orthorhombic Ti3C2N (Immm) was studied in DFT-PBEsol, where its mean atomic volume equals 9.7 Å³/atom. monoclinic Sr5Zn2 intermetallic (C2/c) was studied in DFT-r2SCAN, where its mean atomic volume equals 41.9 Å³/atom. Within PET-MAD-S 1.6 (machine-learned potential), TaIrAl (P-62m) is found to have a mean atomic volume of 15.5 Å³/atom. Within EAM (force field), Ni4Fe4CoPd5 (Pm) is found to have a mean atomic volume of 12.7 Å³/atom. orthorhombic BaSr3Ca4Bi4S2 (Amm2) was studied in DFT-r2SCAN, where its mean atomic volume equals 34.7 Å³/atom. Ba2IrRh3Ga10 (Cm) was studied in DFT-HSE06, where its mean atomic volume equals 20.1 Å³/atom. Within PET-OMat-S (machine-learned potential), monoclinic Fe2Co5Pd5 intermetallic (C2/m) is found to have a mean atomic volume of 13.1 Å³/atom. Within r2SCAN+D3(BJ)-ATM, rhombohedral CdIn4Sb4S (R3m) is found to have a mean atomic volume of 33.0 Å³/atom. In the lab, Ca3VN3 (Cmcm) shows a volume of 16.02 Å³/atom (diffraction). Ca3VN3 (Cmcm) was studied in DFT-HSE06, where its mean atomic volume equals 15.8 Å³/atom. Mn2Co3Al (Cmmm) was studied in r2SCAN+rVV10, where its mean atomic volume equals 11.3 Å³/atom. Within DFT-PBEsol, trigonal yttrium copper selenide YCuSe2 (P3m1) is found to have a mean atomic volume of 22.3 Å³/atom. melilite-type Ba2CuGe2O7 was studied in r2SCAN+rVV10, where its mean atomic volume equals 16.1 Å³/atom.